Computed values

CdI$_{2}$ (cadmium(II) iodide), two-dimensional structure, in-plane strain: +1.5%, biaxial
functional: PET-OMat-S (machine-learned potential)
lowest zone-centre optic mode frequency (negative when imaginary): 45.06 cm-1

Pd2AgRu (Fm-3m)
functional: GGA-PBEsol
magnetic moment per atom: 0.65 μB per atom

ScLaBiFeO6 (R3)
functional: r2SCAN+rVV10
remark: doubtful: it includes the strain energy of another functional's geometry
ΔH$_{f}$: -2.73 eV atom⁻¹

TiSi$_{3}$O$_{8}$ (R3m)
functional: GGA-PBEsol
volumetric mass density: 1.923 g cm⁻³
mean nearest-neighbor separation: 1.628 Å
unit cell dimension a: 5.375 Å
unit-cell edge length c: 26.92 Å
average of the 4 shortest interatomic distances from the Ti site: 1.779 Å

Cr$_{7}$MoN$_{8}$ (Cm)
functional: GGA-PBE
remark: doubtful
shortest Mo–X distance (X in the first shell): 2.051 Å
longest center-to-vertex distance in the Mo coordination polyhedron: 2.138 Å

SrZrPd$_{2}$Bi$_{2}$ (R3m), under uniaxial strain of +0.5% in the [1$\bar{1}$00] direction
functional: PET-OMAD-S (machine-learned potential)
atomic volume: 24.8 A^3/atom

zinc-blende GaAs (F-43m), +2.4% biaxial strain in the (110) plane
functional: PET-MAD-S 1.6 (machine-learned potential)
atomic volume: 23.7 A^3/atom
observed: unstrained GaAs (F-43m): volume = 22.59 Å³/atom (diffraction)

CsScMo2O8 (P-3m1), +1% uniaxial strain along [1-100], other dimensions held
functional: GGA-PBE
remark: doubtful
harmonic mean of the directional hole effective masses: 3.491 m0

HfW (Cmmm)
functional: LDA
remark: without LO-TO splitting
highest phonon wavenumber at q = 0 (without LO–TO splitting): 160 cm-1

CuV$_{2}$O$_{6}$ (copper metavanadate) (P$\bar{1}$), (010) plane strained biaxially by -1.5%
functional: GGA-PBEsol
remark: doubtful
theoretical E$_{g}$: 0.31 eV

zinc-blende boron nitride
functional: MACE-MPA-0+D3(BJ) (machine-learned potential)
atomic volume: 5.9 A^3/atom
observed: volume = 5.91 Å³/atom (diffraction)

AlBN$_{2}$ (Cm), (001) plane strained biaxially by -1%
functional: PW91
total energy per atom referenced to zero strain: 2.958 meV per atom
average in-plane stress (σ$_{xx}$ + σ$_{yy}$)/2 (tensile > 0): -5.471 GPa

Mg$_{14}$AlSb (P$\bar{6}$m2)
functional: PET-MAD-S 1.6 (machine-learned potential)
ΔH$_{f}$: -0.03 eV atom⁻¹

BaGe$_{2}$O$_{5}$ (barium digermanate) (P$\bar{1}$)
functional: SevenNet-0 (machine-learned potential)
B$_{0}$: 71 GPa

purple plague (AuAl2) (Fm-3m), at 1.5 GPa
functional: GGA-PBE
density of states N(E) averaged over approximately E$_{F}$ ± 0.2 eV: 0.303 states/eV per atom
avg. Fermi velocity v$_{F}$: 11.00 10⁵ m/s

BaPbHf$_{2}$O$_{6}$ (P4/mmm)
functional: PW91
atomic volume: 14.5 A^3/atom

Sc$_{2}$ZrAs$_{2}$Se$_{2}$ (Pmmm)
functional: GGA-PBEsol
unit cell dimension a: 5.335 Å
b: 5.352 Å
unit-cell edge length c: 5.365 Å
volumetric mass density: 5.299 g cm⁻³
mean nearest-neighbor separation: 2.669 Å
shortest Se–X distance (X in the first shell): 2.668 Å

RuPt (P$\bar{6}$m2), at 4 GPa
functional: AM05
theoretical E$_{g}$: 0.00 eV

CdSc2S4 (P1)
functional: MACE-MPA-0 (machine-learned potential)
B$_{0}$: 25 GPa

ZnV2O6 (C2), +0.5% uniaxial strain along [001]
functional: GGA-PBE
harmonic mean of the directional hole effective masses: 2.919 m0

KAuCl2 (potassium gold chloride) (Amm2)
functional: GGA-PBE
remark: doubtful: it includes the strain energy of another functional's geometry
ΔH$_{f}$: -0.86 eV atom⁻¹

SiO2 (Imma), +0.8% biaxial strain in the (100) plane
functional: Tersoff (force field)
total energy per atom referenced to zero strain: 0.928 meV per atom
average in-plane stress (σ$_{xx}$ + σ$_{yy}$)/2 (tensile > 0): 0.961 GPa

BaNi$_{2}$PAs (P4mm), magnetic moments reversed on every other (110) plane
functional: TPSS
highest spin moment of any atom: 0.143 μB

TlBiMo$_{2}$O$_{6}$ (Pmm2), (100) plane strained biaxially by -3%
functional: rev-vdW-DF2
remark: doubtful
total energy per atom referenced to zero strain: 28.60 meV per atom